Computed values

[GGA-PBEsol] YSc2GaN4 (space group Pm): bulk modulus = 139 GPa
[GGA-PBEsol] NiAu5 (space group Cmmm): lowest optical phonon at the zone centre (negative if imaginary) = 72.85 cm⁻¹
[HSE] orthorhombic ZnCdMg (space group Imma): formation energy = 0.0 eV/atom
[GGA-PBEsol] L1₂-ordered AgPt₃: density of states within about 0.2 eV of the Fermi level = 0.876 states/eV per atom
[GGA-PBEsol] CsAg2RhF6 (space group R-3): volume = 17 Å³/atom
[PET-MAD-S 1.6 (machine-learned potential)] orthorhombic Mo₂AsP (space group Pmn2₁): volume = 15 Å³/atom
[HSE] 4H-germanium, -1.6% axial strain in the [112̄0] direction: lowest optical phonon at the zone centre (negative if imaginary) = 52.01 cm⁻¹
[OFR2] tetragonal Si₃Ge₂Sn (space group I4̄m2), +2.4% axial strain in the [001] direction: volume = 23 Å³/atom
[GGA-PBEsol] orthorhombic Rh₂TaB₄ (space group Immm), +0.75% axial strain in the [001] direction: volume = 9 Å³/atom
[SG4] rhombohedral Al₂Co₃Mo₃ (space group R32): volume = 13 Å³/atom
[optB88-vdW] cubic ZnIrTaMg (space group F4̄3m): lowest optical phonon at the zone centre (negative if imaginary) = 107.6 cm⁻¹
[HSE] tetragonal In₂NAs (space group P4̄m2), biaxially strained by -0.8% in the (001) plane: density of states within about 0.2 eV of the Fermi level = 0.101 states/eV per atom
[vdW-DF3-opt1] monoclinic Ag₂CO₃ (disilver carbonate) (space group P2₁/m): calculated band gap = 0.5 eV [experiment: band gap = 2.36 eV (monoclinic, powder, UV-vis diffuse reflectance)]
[PET-MAD-S 1.6 (machine-learned potential)] monoclinic CdMg₃SSeTe₂ (space group Cm), P = 3 GPa: volume = 28 Å³/atom
[r2SCAN+rVV10] monoclinic MoTeS₄ (space group P2/m), biaxially strained by +3% in the (100) plane (remark: without LO-TO splitting): highest zone-center phonon = 298 cm-1
[DFT-LDA] orthorhombic CoIrMoW (space group Pmmm), biaxially strained by +1.2% in the (001) plane: density of states within about 0.2 eV of the Fermi level = 0.563 states/eV per atom, mean Fermi velocity = 5.727 10⁵ m/s
[rev-vdW-DF2] SrZrPd2 (space group P4/mmm) (remark: without LO-TO splitting): highest zone-center phonon = 178 cm-1
[GGA-PBEsol] rhombohedral MgSrS₂O₈ (space group R3̄): shear modulus (Hill average) = 37.64 GPa, Young's modulus (Hill average) = 93.40 GPa, elastic constant C11 = 125.0 GPa, elastic constant C12 = 39.53 GPa, elastic constant C13 = 37.08 GPa
[LDA+SOC] rhombohedral NiPt (space group R3̄m), biaxially strained by +0.5% in the (112̄0) plane: calculated band gap = 0.0 eV [experiment: unstrained Pt0.5Ni0.5 (alloy, disordered fcc, Fm-3m): band gap = 0 eV (a metal, no gap)]
[GGA-PBEsol] tetragonal CdCuAgSiTe₄ (space group I4̄) (remark: doubtful: the gap is so narrow that the bands may be inverted): hole mass (harmonic mean over directions) = 0.116 m_e
[GGA-PBEsol] cubic SnAg₃NaSe₄ (space group P4̄3m): formation energy = -0.2 eV/atom
[DFT-LDA] Cs2HfCl4Br2 (space group I4/mmm): formation energy = -2.2 eV/atom
[PET-MAD-S 1.6+D3(BJ) (machine-learned potential)] tetragonal TiSi₄C₅ (space group I4̄m2): elastic constant C44 = 123.3 GPa, Poisson's ratio (Hill average) = 0.253, longitudinal speed of sound in a polycrystal = 10.37 km/s, transverse speed of sound in a polycrystal = 5.969 km/s, elastic Debye temperature = 893.9 K
[GGA-PBEsol] TiWCoCu (space group Pmmm): density of states within about 0.4 eV of the Fermi level = 0.895 states/eV per atom, highest zone-centre vibration of the computed cell = 333.4 cm⁻¹
[rMS-RPBEl] trigonal ZrSc₂Ba₃O₉ (space group P3̄m1), biaxially strained by +3% in the (112̄0) plane: density of states within about 0.4 eV of the Fermi level = 0.794 states/eV per atom
[r2SCAN+D3(BJ)] tetragonal SnZn₂SiN₄ (space group I4̄), biaxially strained by +1% in the (001) plane: energy relative to the unstrained cell = 1.579 meV/atom, mean in-plane stress, positive in tension = 2.147 GPa
[HSE] orthorhombic Rh₂TiHfBa₂As₄ (space group C222), fixed Ba₂HfTiRh₂P₄ cell: density of states within about 0.2 eV of the Fermi level = 0.313 states/eV per atom
[r2SCAN+D3(BJ)+SOC] BiSb3Se6 (space group Pm): formation energy = -0.3 eV/atom
[r²SCAN] HfAu5Al4 (space group P4/mmm), on the lattice of HfIr5Al4: mean distance to the nearest neighbour = 2.612 Å, mean distance from the Au site to its first shell of neighbours = 2.769 Å
[r²SCAN] monoclinic Al₆WMoTi₄ (space group C2/m): density of states within about 0.4 eV of the Fermi level = 0.584 states/eV per atom
[r²SCAN] In4BiSb3 (space group P-43m), +1.6% uniaxial strain along [001] (remark: without LO-TO splitting): highest zone-center phonon = 167 cm-1
[r2SCAN-L] orthorhombic VHf₃C₄ (space group Pmmm), fixed Hf₃TaC₄ cell: density of states within about 0.2 eV of the Fermi level = 0.330 states/eV per atom